Task: estimate the DFT (PBEsol) result for Mg₂PBr [P6̄m2] (shear strain of +1.5% between the [11̄00] and [112̄0] directions) (remark: doubtful: differences from other cells or methods may come from unequal k-meshes, smearings or other settings).
Answer: CBM effective mass 0.23 m_0

Q: What does DFT (PBEsol) give for HgBa₂CdO₄ [P4/mmm] (in the HgBa₂CuO₄ lattice)?
A: The average distance from each atom to its closest neighbor is 2.180 angstrom and the ⟨dNN⟩ (Cd site, 4-fold coordination) is 1.938 angstrom.

Task: estimate the revPBE+D3(BJ) result for ordered Sn₀.₃Si₀.₂Ge₀.₅ [R3m] (under uniaxial strain of -0.8% in the [0001] direction).
Answer: DOS within ~0.2 eV of EF 0.058 states/eV per atom

Q: What does SevenNet-l3i5 (machine-learned potential) give for InGaAsSb [P3m1]?
A: The volume per atom is 30 Å3/atom.

Task: estimate the DFT (PBEsol) result for NaBa₄Bi₃O [I4/mcm] (under uniaxial strain of +3% in the [001] direction).
Answer: mean strain normal to the load axis -0.903 %

Task: estimate the r2SCAN meta-GGA result for TlHg₃ [Pm3̄m] (remark: doubtful).
Answer: average electron speed at the Fermi level 12.13 10⁵ m/s

Q: What does DFT (PBE) give for FeCuIr₄Se₈ [F4̄3m] (under uniaxial strain of -0.5% in the [001] direction) (remark: not the ground state)?
A: The net magnetic moment μ is 0.3 Bohr magnetons per atom.

Q: What does DFT (PBEsol) give for Li₂NbSe₂ [P4̄m2]?
A: The volume per atom is 20 Å3/atom.

Task: estimate the r2SCAN+D3(BJ) result for ZrBr4 [P2/c] (-3% biaxial strain in the (001) plane) (remark: doubtful).
Answer: harmonic mean of the directional hole effective masses 1.301 m_0

Q: What does r2SCAN meta-GGA give for NaYMn₆O₈ [R3]?
A: The largest on-site spin moment is 4.290 Bohr magnetons.

Task: estimate the DFT-LDA result for CaCuP [P63/mmc].
Answer: volume per atom 17 Å3/atom

When LiMnO2 (Pmmn) is measured, the volume is 9.17 Å³/atom (diffraction).
Q: What does PET-OMat-S+D3(BJ) (machine-learned potential) give for orthorhombic LiMnO₂?
A: The volume per atom is 9 Å3/atom.